DFT results

formula & symmetry & system & theory & remark & result & experimental value \\
\hline
ordered Ga$_{0.75}$Al$_{0.25}$As & Amm2 & point defect Bi$_{\mathrm{As}}$ (next to 4 Ga), 1 in 16 & PBE & - & unit cell dimension a 4.096 Å; unit-cell edge length b 8.182 Å; c lattice constant 11.55 Å; average distance from the dopant site to its 4 nearest neighbors 2.682 Å; change in cell volume per atom 2.182 % & - \\
Ge$_{3}$As$_{4}$ & P-43m & - & PBE & - & unit cell dimension a 5.524 Å; density ρ 5.100 g cm⁻³; mean nearest-neighbor separation 2.508 Å; average distance from Ge to its 4 nearest neighbors 2.508 Å & - \\
ordered In$_{0.75}$Ga$_{0.25}$P & P-43m & point defect S$_{\mathrm{P}}$, 1 in 16 & PBEsol & - & unit cell dimension a 5.785 Å; average distance from the dopant site to its 4 nearest neighbors 2.584 Å; change in cell volume per atom 0.943 % & - \\
zircon-type scandium phosphate & I4$_{1}$/amd & point defect Si$_{\mathrm{P}}$, 1 in 6 & PBE & - & unit cell dimension a 6.677 Å; c lattice constant 5.867 Å; average distance from the dopant site to its 4 nearest neighbors 1.635 Å; change in cell volume per atom 0.871 % & - \\
SrPbSnTiO$_{6}$ & P4mm & - & PBEsol & - & unit cell dimension a 3.985 Å; c lattice constant 8.068 Å; density ρ 7.224 g cm⁻³; mean nearest-neighbor separation 2.097 Å; average distance from Sn to its 5 nearest neighbors 2.015 Å & - \\
FeCo$_{2}$ & - & (0001)-oriented slab, about 12 Å thick ({111} on the underlying cubic axes) & PBE & - & unit cell dimension a 2.515 Å; mean nearest-neighbor separation 2.480 Å; out-of-plane distance between the outermost atoms 10.15 Å & - \\
Ga$_{3}$AlIn$_{2}$N$_{6}$ & P31m & - & PBEsol & - & unit cell dimension a 5.692 Å; c lattice constant 5.333 Å; density ρ 6.101 g cm⁻³; mean nearest-neighbor separation 1.950 Å; shortest interatomic distance 1.860 Å & - \\
LiGaS2 & Pna21 & - & PBEsol & - & unit cell dimension a 6.545 Å; unit-cell edge length b 7.894 Å; c lattice constant 6.245 Å; density ρ 2.898 g cm⁻³; mean nearest-neighbor separation 2.321 Å; shortest interatomic distance 2.290 Å & a = 6.513, b = 7.863, c = 6.218 Å (diffraction, on the paper's own axes), density 2.94 g/cm³ (calculated X-ray density) \\
Mg$_{2}$GeSiO$_{6}$ & R3 & point defect Bi$_{\mathrm{Ge}}$, 1 in 4 & PBE & - & unit cell dimension a 4.992 Å; c lattice constant 13.75 Å; average distance from the dopant site to its 6 nearest neighbors 2.209 Å; change in cell volume per atom 3.636 % & - \\
MgZn$_{2}$O$_{3}$ & I-4m2 & point defect Y$_{\mathrm{Mg}}$, 1 in 5 & PBEsol & - & unit cell dimension a 3.297 Å; c lattice constant 13.57 Å; average distance from the dopant site to its 4 nearest neighbors 2.134 Å; change in cell volume per atom 3.745 % & - \\
CdSnF$_{6}$ & R-3 & point defect Ga$_{\mathrm{Cd}}$, 1 in 4 & r2SCAN & doubtful & unit cell dimension a 5.204 Å; c lattice constant 14.79 Å; average distance from the dopant site to its 6 nearest neighbors 1.942 Å; change in cell volume per atom -2.393 % & - \\
Mo$_{7}$CrN$_{8}$ & Cm & point defect O$_{\mathrm{N}}$ (site 5 of 6), 1 in 16 & PBE & - & unit cell dimension a 9.936 Å; unit-cell edge length b 5.708 Å; c lattice constant 5.622 Å; average distance from the dopant site to its 6 nearest neighbors 2.273 Å; change in cell volume per atom 0.500 % & - \\